LN-type O3SnZn / TPSS / volume 11.5 Å³/atom
CrB2 [P6/mmm], on the lattice of MoB2 / DFT (PBEsol) / density of states within about 0.2 eV of the Fermi level 0.695 states/eV per atom / mean Fermi velocity 2.717 10⁵ m/s / spin polarisation near the Fermi level 57.49 % / largest spin moment on one atom 1.746 μB [experiment: unstrained CrB2 (hexagonal C32 (AlB2-type), P6/mmm): ordered moment 0.5 μB (single crystal, for Cr, neutron scattering)]
α-quartz SiO2 [P3221] / non-SCC DFTB (tight binding) / volume 12.3 Å³/atom [experiment: volume 12.56 Å³/atom (diffraction)]
BiSbS3 [C2] / PBE+D3(BJ) (remark: doubtful: it relaxed to a cell whose proportions differ from the given one's by over 8%) / volume 24.3 Å³/atom
Hf2ZrTaSe8 [P2/m], -1% uniaxial strain along [010] / r2SCAN+D3(BJ) / lattice constant a 6.402 Å / lattice constant b 3.642 Å / lattice constant c 12.42 Å / density 7.232 g/cm³ / mean distance to the nearest neighbour 2.635 Å / shortest distance from Ta to its first shell of neighbours 2.612 Å
Al [#139] / DFT-LDA / density of states within about 0.4 eV of the Fermi level 0.385 states/eV per atom / highest zone-centre vibration of the computed cell 361.6 cm⁻¹
ScAlTe2H2 [Pmm2] / DFT (PBE) / volume 18.1 Å³/atom
GeMn6Pb [#123] / PET-OMat-S (machine-learned potential) (remark: not the ground state) / bulk modulus 98 GPa
AlMo6Pt [#115] / vdW-DF-C09 / density of states within about 0.4 eV of the Fermi level 0.736 states/eV per atom
HfSi2O6 [C2] / DFT (PBE) / lowest optical phonon at the zone centre (negative if imaginary) 71.06 cm⁻¹ / mean electronic relative permittivity 2.592 / long-wavelength refractive index (mean over directions) 1.610
B1 CTi / r2SCAN meta-GGA / density of states within about 0.2 eV of the Fermi level 0.126 states/eV per atom
Al4As2PSb [#25], under uniaxial strain of +1.6% in the [100] direction / rSCAN / calculated smallest direct gap 1.146 eV
CuIn2 [#38], at p = 1 GPa / DFT (PBEsol) / density of states within about 0.2 eV of the Fermi level 0.382 states/eV per atom
antiperovskite Cr3GaN, under uniaxial strain of +1.5% in the [111] direction / PET-OMAD-S (machine-learned potential) / energy relative to the unstrained cell 1.815 meV/atom / uniaxial stress, positive in tension 3.647 GPa
CaCdZn2O4 [Amm2], +1.5% biaxial strain in the (010) plane / HSE06 hybrid DFT / calculated smallest direct gap 2.288 eV
CoCuFe2 [#10], +1.2% (001) biaxial strain / DFT (PBE) / density of states within about 0.2 eV of the Fermi level 0.885 states/eV per atom / mean Fermi velocity 2.947 10⁵ m/s / spin polarisation near the Fermi level -58.40 % / largest spin moment on one atom 2.577 μB / energy relative to the unstrained cell 3.319 meV/atom / mean in-plane stress, positive in tension 3.765 GPa
As2O7Zn2 [#12] / DFT-LDA / calculated band gap 1.94 eV
Al3InO6 [#146] / MACE-MPA-0+D3(BJ) (machine-learned potential) / bulk modulus 212 GPa
C2SiZr [#156] / DFT (PBE) (remark: doubtful) / electron effective mass 0.52 m_e
MgZnO2 [R3m], +1.6% biaxial strain in the (0001) plane / DFT-LDA / calculated band gap 1.53 eV [experiment: Mg0.5Zn0.5O (alloy): band gap 4.5 eV (film, metastable solid solution)]
N2NbV [#40] / DFT (PBEsol) / density 7.557 g/cm³ / mean distance to the nearest neighbour 2.101 Å / lattice constant a 5.322 Å / lattice constant b 9.933 Å / lattice constant c 5.716 Å
B4N3P [P-6m2] / PBE+D3(BJ) / volume 10.6 Å³/atom
IrNiRu2 [#156] / DFT-LDA / density of states within about 0.2 eV of the Fermi level 1.049 states/eV per atom / mean Fermi velocity 3.857 10⁵ m/s
AlCHfNb [#164] / LAK / density of states within about 0.2 eV of the Fermi level 0.312 states/eV per atom
CoNiSi4 [#12], -4.5% biaxial strain in (010), no Poisson relaxation / DFT-LDA / density of states within about 0.4 eV of the Fermi level 0.160 states/eV per atom / energy relative to the unstrained cell 80.19 meV/atom / mean in-plane stress, positive in tension -26.13 GPa
HfN3VZr [#44], -1% (001) biaxial strain / DFT (PBEsol) / volume 10.6 Å³/atom
Cu2IrP6Re [#148], at p = 4 GPa / DFT-LDA / density of states within about 0.2 eV of the Fermi level 0.446 states/eV per atom
TiTaRu2 [P4/mmm] / PET-OMat-S (machine-learned potential) / formation energy -0.53 eV/atom
AlIn7N6Sb2 [#6] / PET-OMat-S (machine-learned potential) / bulk modulus 41 GPa
Al2PtRh [#123] / AM05 / calculated band gap 0.00 eV
Li2NbO6Os [#146] / DFT (PBE) / lattice constant a 5.168 Å / lattice constant c 13.72 Å / density 6.169 g/cm³ / mean distance to the nearest neighbour 1.973 Å
BiZn2 [#191] / SevenNet-0 (machine-learned potential) / volume 22.4 Å³/atom